DFT results

Q: What does WC+SOC give for a (100) film of Ti3GaAl2 intermetallic (~8 Å thick ({112} of the parent tetragonal lattice), outermost Al replaced by Ge)?
A: The work function Φ is 3.94 eV.

Task: estimate the r²SCAN+rVV10 result for the CaBiO2I(110) surface (Cmcm) (film thickness 20.9 Å).
Answer: ionization potential 5.43 eV

Task: estimate the DFT-r2SCAN result for Zn2Cd3STe4 (Cm).
Answer: CBM effective mass 0.11 m0

Q: What does DFT (LDA) give for the point defect Hf_Zr (14-fold site) in Zr6TiBi2 intermetallic (P-62m) (Hf doping level: 16.7%)?
A: The density of states N(E) averaged over approximately E_F ± 0.4 eV is 0.776 states/eV per atom.

Q: What does GAM give for a (010) slab of Au5Zn2Al2 intermetallic (C2/m) (film thickness 6.5 Å) (remark: doubtful: it includes the strain energy of another functional's geometry)?
A: The surface energy per unit area is 0.76 J/m².

Task: estimate the DFT (LDA) result for the point defect V_Cs^{0} in cesium tin antimonide (CsSnSb) (C2/m) (36 atoms per supercell).
Answer: density of states N(E) averaged over approximately E_F ± 0.4 eV 0.261 states/eV per atom

Q: What does N12 give for the MgCdSTe(11-20) surface (R3m) (film thickness 6.5 Å)?
A: The ionization potential is 5.26 eV.

Task: estimate the PET-OMat-S (machine-learned potential) result for Zn2Ge2Sb3P (C2).
Answer: K_0 50 GPa

Q: What does AM05 give for calcium indium aluminum fluoride (CaInAlF6) (P312)?
A: The calculated largest gap near E_F is 4.449 eV and the calculated HOMO-LUMO gap is 4.449 eV.

Task: estimate the DFT-HSE06 result for rubidium calcium zinc selenide (Rb2CaZn2Se4) (C2/m).
Answer: ΔH_f -1.33 eV atom⁻¹

Task: estimate the TM result for Ta10CoIr intermetallic (C2/m) (remark: doubtful: it includes the strain energy of another functional's geometry).
Answer: ΔH_f -0.13 eV atom⁻¹

Task: estimate the BEEF-vdW result for HfTaSeTeS2 (Pm) (remark: doubtful: it includes the strain energy of another functional's geometry).
Answer: ΔH_mix relative to HfTaSeTe3 (Pm) and HfTaSeS3 (Pm) 18.41 meV/atom

Q: What does WC give for the point defect P_Te in platinum telluride (Pt2Te) (P6_3/mmc) (site fraction 1/8)?
A: The density of states N(E) averaged over approximately E_F ± 0.4 eV is 0.441 states/eV per atom.

Q: What does DFT-r2SCAN give for the C40 chromium disilicide(0001) surface (film thickness 8.4 Å)?
A: The mean nearest-neighbor separation is 2.384 angstrom, the separation of the film's two opposite outermost atomic planes is 6.406 angstrom and the shortest interatomic contact is 2.330 angstrom.

Task: estimate the GAM result for Co4Ni intermetallic (Immm).
Answer: calculated E_gap 0.00 eV

Task: estimate the r²SCAN+D3(BJ) result for VSe2N3Cl2 (P-1).
Answer: reciprocal of the direction-averaged inverse hole effective mass 3.484 m0

Task: estimate the DFT-HSE06 result for the Sc5SeS5(100) surface (C2/m) (film thickness 10.9 Å) (remark: doubtful: it includes the strain energy of another functional's geometry).
Answer: surface energy per unit area 1.46 J/m²

Task: estimate the DFT-PBEsol result for a (001) slab of hafnium titanium oxide (Hf2TiO6) (P4_2/mnm) (film thickness 14.0 Å).
Answer: ionization potential 4.77 eV

Task: estimate the DFT-PBEsol result for indium aluminum phosphide (InAlP2) (Cm).
Answer: average electronic part of the relative permittivity 9.533 and directionally averaged long-wavelength refractive index 3.088
In experiments on InAlP2 (alloy, F-43m), the refractive index is 2.9251 (film, at 1735.21 nm, spectroscopic ellipsometry at 1.735 µm).

Q: What does PET-OMAD-S (machine-learned potential) give for Pd6Te5S (R32)?
A: The K_0 is 115 GPa.

Task: estimate the DFT-HSE06 result for Ag3In (Pmmn).
Answer: density of states N(E) averaged over approximately E_F ± 0.2 eV 0.281 states/eV per atom

Task: estimate the DFT-r2SCAN result for rubidium thallium bromide (Rb2TlBr3) (Immm) (remark: doubtful).
Answer: CBM effective mass 0.66 m0

Task: estimate the mBEEF result for TaNbZn2 (P4mm).
Answer: density of states N(E) averaged over approximately E_F ± 0.4 eV 0.782 states/eV per atom and ΔH_mix relative to TaZn (P4/nmm) and NbZn (P4/nmm) 0.087 meV/atom

Q: What does r²SCAN+D3(BJ) give for the point defect V_Ga^{0} (site 1 of 3) in Y2ZnGa3 intermetallic (P3m1) (24 atoms per supercell)?
A: The density of states N(E) averaged over approximately E_F ± 0.4 eV is 0.434 states/eV per atom.